According to r2SCAN+rVV10, In3GaBi4 (space group P-43m) has a density of states within about 0.2 eV of the Fermi level of 0.044 states/eV per atom.
At the GW (G0W0@PBE) level, GeO₄Si (space group Cmmm) (ε_biax = -2.25% in the (001) plane) shows a theoretical band gap of 5.96 eV.
According to r2SCAN, Al2PAs (space group R3m) (-1.5% uniaxial strain along [0001]) has a volume of 21.5 Å³ per atom.
According to r2SCAN, rock-salt AsLa (space group Fm3̄m) (remark: doubtful: so small a gap may close between the k-points) has a theoretical band gap of 0.07 eV.
When Ge (Fd-3m) is measured, the volume is 22.64 Å³/atom (298 K, diffraction). According to PET-OMAD-S (machine-learned potential), R8 Ge (space group R-3) has a volume of 20.4 Å³ per atom.
At the PET-OMAD-S+D3(BJ) (machine-learned potential) level, AlGaN₃Y (space group P3m1) (remark: without LO-TO splitting) shows a top optical phonon of 798 cm⁻¹.
At the PBEsol level, CGe₂O₆ (space group C2) (at the lattice parameters of Si₂CO₆) shows a mean distance to the nearest neighbour of 1.538 Å and a mean distance from the Ge site to its 4 nearest neighbours of 1.748 Å.
According to PBEsol, MgMn₃S₄ (space group P4̄m2) has a mean electron mass of 1.76 electron masses.